{"compound": "Ti2I5Br", "space_group": "Amm2", "system": "+2% biaxial strain in the (001) plane", "method": "HSE06+D3", "volume [A^3/atom]": 38}
{"compound": "ordered GaSb0.5P0.5As", "space_group": "P3m1, no. 156", "method": "PBEsol", "volume [A^3/atom]": 25}
{"compound": "ordered Zr0.5Ti1.5B", "space_group": "P1, no. 1", "system": "P1 order with 46% unlike pairs", "method": "PET-OMat-S (machine-learned potential)", "volume [A^3/atom]": 14}
{"compound": "Ni3Pt4Cu", "space_group": "P4/mmm, no. 123", "method": "PBEsol", "volume [A^3/atom]": 13}
{"compound": "Hf2Ti2PdCu", "space_group": "Cmmm", "system": "-2.4% biaxial strain in the (001) plane", "method": "CHGNet 0.3.0 (machine-learned potential)", "remark": "doubtful: it relaxed to a cell whose proportions differ from the given one's by over 8%", "volume [A^3/atom]": 17}
{"compound": "Nb2Mo5", "space_group": "I4/mmm, no. 139", "method": "SevenNet-l3i5 (machine-learned potential)", "volume [A^3/atom]": 17}
{"compound": "Na2CaBr4", "space_group": "I4/mmm, no. 139", "method": "r2SCAN", "volume [A^3/atom]": 34}
{"compound": "InBi", "space_group": "P4/mmm, no. 123", "experiment": "InBi (P4/nmm): volume 29.88 Å³/atom (diffraction)", "method": "PET-OMAD-S (machine-learned potential)", "volume [A^3/atom]": 28}
{"compound": "PbCd2Se2Te", "space_group": "P3m1, no. 156", "method": "SCAN", "volume [A^3/atom]": 26}
{"compound": "MgMnCu4Zn2", "space_group": "P4/mmm, no. 123", "system": "-3% biaxial strain in the (100) plane", "method": "PET-OMat-S (machine-learned potential)", "volume [A^3/atom]": 13}
{"compound": "BaCaGeS4", "space_group": "P21/m, no. 11", "system": "-2% uniaxial strain along [100]", "method": "PET-OMat-S (machine-learned potential)", "volume [A^3/atom]": 26}
{"compound": "ordered Si1.5Sn0.5C", "space_group": "P3m1, no. 156", "system": "at 12 GPa", "method": "PBEsol", "volume [A^3/atom]": 14}
{"compound": "C6H8Al2O4", "space_group": "P-1, no. 2", "system": "at 6 GPa", "method": "PET-OMat-S+D3(BJ) (machine-learned potential)", "volume [A^3/atom]": 8}
{"compound": "Sc5PdGa4", "space_group": "P4/mmm, no. 123", "method": "PBEsol", "volume [A^3/atom]": 18}
{"compound": "Fe2Co2Ni5", "space_group": "C2/m, no. 12", "method": "PBEsol", "volume [A^3/atom]": 11}
{"compound": "Pd7Ge", "space_group": "Fm-3m, no. 225", "method": "PET-OMAD-S (machine-learned potential)", "volume [A^3/atom]": 14}
{"compound": "LaAgAuGa2", "space_group": "P4/nmm, no. 129", "method": "r2SCAN+rVV10", "volume [A^3/atom]": 21}
{"compound": "MnH2", "space_group": "I4/mmm", "system": "at 10 GPa", "method": "LDA", "remark": "not the ground state", "volume [A^3/atom]": 5}
{"compound": "HfRhP", "space_group": "Pnma, no. 62", "system": "-1.5% biaxial strain in the (001) plane", "method": "HSE03", "volume [A^3/atom]": 15}
{"compound": "Mg3Cu4Al", "space_group": "I4/mmm, no. 139", "method": "SOGGA", "volume [A^3/atom]": 14}
{"compound": "ordered Mg0.2Cd0.4Hg0.4Se", "space_group": "C2/m, no. 12", "method": "PET-OMAD-S (machine-learned potential)", "volume [A^3/atom]": 22}
{"compound": "ordered K0.5Na0.5CuS", "space_group": "Cm, no. 8", "system": "Cm order with 64% unlike pairs", "method": "PBEsol", "remark": "doubtful: it relaxed to a cell whose proportions differ from the given one's by over 8%", "volume [A^3/atom]": 19}
{"compound": "Mn6Fe3Co2Ni", "space_group": "Cm", "system": "Cm order with 33% unlike pairs", "method": "MEAM (force field)", "volume [A^3/atom]": 12}
{"compound": "C3H12AlN", "space_group": "R3m, no. 160", "system": "+2.4% biaxial strain in the (11-20) plane", "method": "HSE06+D3", "volume [A^3/atom]": 10}
{"compound": "CaLa2ZrO6", "space_group": "R3, no. 146", "method": "MACE-MPA-0+D3(BJ) (machine-learned potential)", "volume [A^3/atom]": 15}
{"compound": "C4H9N5", "space_group": "C2/c, no. 15", "experiment": "volume 8.69 Å³/atom (150 K, diffraction)", "method": "r2SCAN+D3(BJ)", "volume [A^3/atom]": 8}
{"compound": "Cs2InF5", "space_group": "P4/mmm, no. 123", "method": "r2SCAN", "volume [A^3/atom]": 23}
{"compound": "Sc4GeSe3", "space_group": "P2/c, no. 13", "system": "-1% biaxial strain in the (001) plane", "method": "r2SCAN", "volume [A^3/atom]": 20}
{"compound": "Ti7Mo", "space_group": "P4/mmm, no. 123", "method": "PET-OMAD-S (machine-learned potential)", "volume [A^3/atom]": 16}
{"compound": "Ru9Co", "space_group": "P-6m2, no. 187", "method": "PBEsol", "volume [A^3/atom]": 13}
{"compound": "BaYCuNiO5", "space_group": "P4mm, no. 99", "method": "PBEsol", "volume [A^3/atom]": 12}
{"compound": "Si", "space_group": "Pm-3m", "experiment": "Si (Fd-3m): volume 20.02 Å³/atom (diffraction)", "method": "r2SCAN", "volume [A^3/atom]": 16}